We ran DFT (PBE) on InGaAlAs3 (Imm2) and found that its m_e* is 0.04 m₀. When Ta₂Nb₂CN₃ (No. 156) is calculated with r2SCAN meta-GGA, the electronic density of states near the Fermi level (within about 0.2 eV) is 0.332 states/eV per atom. When the (110) surface of TiS₂ (No. 122) (5.7 Å thick film) is calculated with HSE06 hybrid DFT (remark: doubtful: the cells may differ in a second way, such as a distortion that only some of them made, so their differences needn't come from the stated change), the IP is 7.0 eV. We ran DFT-LDA on the (100) surface of TiGeSi (Fdd2) (6.1 Å film) and found that its workfunction is 4.3 eV. We ran PET-OMat-S (machine-learned potential) on ordered NiSi₀.₅Ge₀.₅ (No. 26) and found that its B_0 is 148 GPa. We ran DFT-LDA on a neutral phosphorus antisite on the indium site (PIn) (site 3 of 4) in In₄Ga₃P₆As (No. 8) (28-atom simulation cell, with respect to the elemental phases) (remark: doubtful: it includes the strain energy of another functional's geometry) and found that its E_form is 2.2 eV. We ran DFT-LDA on titanium-site bismuth (BiTi) in TiMoS₃Se (No. 156) (1/4 substitution) and found that its electronic density of states near the Fermi level (within about 0.4 eV) is 0.306 states/eV per atom. We ran DFT (PBEsol) on a sheet of Ge4STe3 and found that its cell parameter a is 4.075 Å, its lattice parameter b is 8.348 Å, its average distance from each atom to its closest neighbor is 2.603 Å, its height difference Δz between the highest and lowest atoms is 3.112 Å and its average distance from Te to its 3 nearest neighbors is 2.792 Å. We ran PBE+D3(BJ) on a sheet of Sb₂S₃ (No. 12) (2 layers thick) and found that its average distance from each atom to its closest neighbor is 2.508 Å, its height difference Δz between the highest and lowest atoms is 15.63 Å and its avg. interlayer spacing is 9.008 Å. We ran PET-OMat-S (machine-learned potential) on La2AuZn (P4/mmm) (remark: without LO-TO splitting) and found that its highest phonon wavenumber at q = 0 (without LO–TO splitting) is 108 cm-1. When carbon-site arsenic (AsC) (site 1 of 2) in CSi₃ (No. 156) (1/8 substitution) is calculated with DFT-LDA, the electronic density of states near the Fermi level (within about 0.4 eV) is 0.153 states/eV per atom. When the (100) surface of In₂GaAs₃ (No. 119) (8.4 Å thick film) is calculated with PW91 (remark: doubtful: it includes the strain energy of another functional's geometry), the γ_surf is 0.5 J m⁻². When TlInClBr (No. 99) is calculated with DFT (PBE), the cell parameter a is 3.968 Å, the lattice constant c is 8.006 Å, the calculated density is 5.724 g cm⁻³, the average distance from each atom to its closest neighbor is 3.276 Å and the average distance from Cl to its 14 nearest neighbors is 3.654 Å. We ran DFT (PBEsol) on neutral lithium in an interstitial position (Liᵢ) in ordered CuIn₀.₅Al₀.₅O₂ (No. 166) (32-atom simulation cell, with respect to the elemental phases) and found that its E_form is 0.0 eV. When Ag substituting for Cu in CuCr2Se4 (I41/amd) (1 in 4) is calculated with MS2, the electronic density of states near the Fermi level (within about 0.4 eV) is 0.318 states/eV per atom, the near-E_F spin polarization is 45.53 %, the net spin magnetisation per cell is 21.48 Bohr magnetons and the maximum spin magnetic moment on a single atom is 2.882 Bohr magnetons. We ran DFT (PBE) on monoclinic AlNbO₄ and found that its calculated band-gap energy is 3.5 eV. We ran DFT-LDA on ordered Cd₀.₂Mg₀.₈Se₀.₂Te₀.₈ (No. 166) and found that its electronic density of states near the Fermi level (within about 0.4 eV) is 0.170 states/eV per atom. We ran optB86b-vdW on tin-site bismuth (BiSn) (site 2 of 2) in a sheet of ordered Sn₀.₇₅Si₀.₂₅S₂ (1/6 substitution) and found that its workfunction is 6.4 eV. We ran r2SCAN meta-GGA on FeB-type HfSi and found that its electronic density of states near the Fermi level (within about 0.2 eV) is 0.208 states/eV per atom. When the (100) surface of GeSiN₂O (No. 4) (4.8 Å thick film) is calculated with DFT (PBEsol), the average distance from each atom to its closest neighbor is 1.657 Å, the film thickness measured between the outermost atomic centers is 3.264 Å and the minimum interatomic distance is 1.601 Å. We ran r2SCAN+D3(BJ) on gallium-site silicon (SiGa) (site 5 of 8) in ordered GaSe₀.₆₂₅S₀.₃₇₅ (No. 156) (12.5% Si doping) (remark: doubtful) and found that its net spin magnetisation per cell is 0.457 Bohr magnetons and its maximum spin magnetic moment on a single atom is 0.075 Bohr magnetons. We ran DFT (PBEsol) on the (010) surface of TiTaSi2 (P-6m2) (5.8 Å film) and found that its electronic density of states near the Fermi level (within about 0.2 eV) is 0.776 states/eV per atom. When hafnium-site tungsten (WHf) in Ti₂HfCN₂ (No. 156) (1/4 substitution) is calculated with vdW-DF2, the electronic density of states near the Fermi level (within about 0.4 eV) is 0.390 states/eV per atom. We ran HSE06@PBE on the (101̄0) surface of GaN (11.2 Å thick film) and found that its EA is 3.9 eV. In experiments on it, the electron affinity is 4.06 eV ((10-10) face, scanning tunnelling spectroscopy in vacuum). When a neutral germanium vacancy (VGe) (site 1 of 2) in ordered Hf₀.₅Zr₀.₅GeO₄ (No. 82) (24-site supercell) is calculated with DFT (PBE), the net spin magnetisation per cell is 3.999 Bohr magnetons and the maximum spin magnetic moment on a single atom is 0.589 Bohr magnetons. We ran MACE-MPA-0 (machine-learned potential) on the (110) surface of PbGe (No. 216) (6.8 Å thick film) and found that its γ_surf is 0.4 J m⁻². We ran non-SCC DFTB+LJ (tight binding) on the (112̄0) surface of w-BN (7.7 Å thick film) and found that its γ_surf is 1.5 J m⁻². We ran rigid-ion Morse (force field) on ordered Mg₀.₇₅Zn₀.₂₅O (No. 215) and found that its volume is 12 Å^3/atom. We ran DFT (PBE) on nitrogen-site carbon (CN) (site 2 of 4) in ordered AlTa₀.₅Nb₀.₅N₂O (No. 1) (12.5% C doping) and found that its cell parameter a is 5.521 Å, its lattice parameter b is 5.834 Å, its lattice constant c is 5.857 Å, its average of the 3 shortest interatomic distances from the doping site is 1.985 Å and its change in average atomic volume is 1.901 %. When a neutral monovacancy (VC) in rhombohedral graphite (C) ((0001)-oriented, in-plane biaxial strain of -0.75%, supercell size 32 atoms) is calculated with rev-vdW-DF2, the mean radial shift ⟨Δr⟩ of the defect's first neighbours (negative if inward) is 0.001 Å and the maximum atomic displacement in the host lattice is 0.035 Å. When the (010) surface of orthorhombic MgSiN₂ (No. 33) (13.0 Å thick film) is calculated with HSE06 hybrid DFT, the calculated min. direct gap is 4.439 eV. When MgSiN2 (Pna21) is measured, the smallest direct gap is 6.35 eV (film, optical transmittance). We ran DFT (PBE) on a (001) film of Nb (roughly 12 Å in thickness, outermost Nb sites occupied by Mo) (remark: doubtful) and found that its net magnetic moment μ is 0.1 μ_B/atom.